First-principles data

According to r2SCAN, rhombohedral InN₄Y₃ [R3̄m, No. 166] has an a of 3.443 Å, a c-axis lattice parameter of 33.05 Å, a ρ of 6.425 g cm⁻³, a mean nearest-neighbour distance of 2.411 Å, a smallest first-neighbour distance of yttrium of 2.399 Å and a longest Y–neighbour distance in the first coordination sphere of 2.445 Å.
At the PBEsol level, NiAs-type CrTe [P63/mmc] (+1.2% biaxial strain in the (11-20) plane) shows an a of 4.061 Å, a c-axis lattice parameter of 5.999 Å, a ρ of 7.034 g cm⁻³, a mean nearest-neighbour distance of 2.768 Å, a smallest first-neighbour distance of chromium of 2.768 Å and a longest Cr–neighbour distance in the first coordination sphere of 3.000 Å. When unstrained CrTe (NiAs type, P63/mmc) is measured, a = 3.96, c = 6.16 Å (composition may deviate from nominal).
According to PBEsol, monoclinic PdRuSi₄Ti₂ [Pm, No. 6] (at 3 GPa) has an a of 4.704 Å, a lattice parameter b of 3.739 Å, a c-axis lattice parameter of 6.290 Å, a ρ of 6.238 g cm⁻³, a mean nearest-neighbour distance of 2.413 Å and a mean bond length between the Ru site and its 7 nearest neighbours of 2.501 Å.
According to PBE, trigonal Al₃Ga₃N₅P [P3m1, No. 156] (-1% uniaxial strain along [1-100]) has an a of 3.244 Å, a c-axis lattice parameter of 16.22 Å, a ρ of 4.366 g cm⁻³, a mean nearest-neighbour distance of 1.971 Å, a smallest first-neighbour distance of phosphorus of 2.223 Å and a longest P–neighbour distance in the first coordination sphere of 2.386 Å.
According to PBEsol, orthorhombic ClTl [Cmcm, No. 63] has an a of 4.192 Å, a lattice parameter b of 11.88 Å, a c-axis lattice parameter of 4.664 Å, a ρ of 6.859 g cm⁻³, a mean nearest-neighbour distance of 2.945 Å and a smallest first-neighbour distance of thallium of 2.945 Å. In the lab, ClTl (cubic, Pm-3m) shows a density of 7 g/cm³ (293 K).
At the PBEsol level, rhombohedral Hg₆SeTe₆Zn [R3m, No. 160] (-1% uniaxial strain along [0001]) shows an a of 4.541 Å, a c-axis lattice parameter of 76.94 Å, a ρ of 7.664 g cm⁻³, a mean nearest-neighbour distance of 2.752 Å, a smallest first-neighbour distance of zinc of 2.622 Å and a longest Zn–neighbour distance in the first coordination sphere of 2.669 Å.
According to PBEsol, Co3PdSi4 [R3] (at 4 GPa) has an a of 6.287 Å, a c-axis lattice parameter of 7.832 Å, a ρ of 7.350 g cm⁻³ and a mean nearest-neighbour distance of 2.321 Å.
At the PBEsol level, cristobalite-type AsBO₄ (-1.5% biaxial strain in the (001) plane) shows an a of 4.454 Å, a c-axis lattice parameter of 6.901 Å, a ρ of 3.632 g cm⁻³, a mean nearest-neighbour distance of 1.514 Å, a smallest first-neighbour distance of boron of 1.472 Å and a longest B–neighbour distance in the first coordination sphere of 1.472 Å. As measured, unstrained AsBO4 (I-4) has a = 4.466, c = 6.814 Å (diffraction). As measured, unstrained AsBO4 (tetragonal, I-4) has a density of 3.64 g/cm³ (298 K).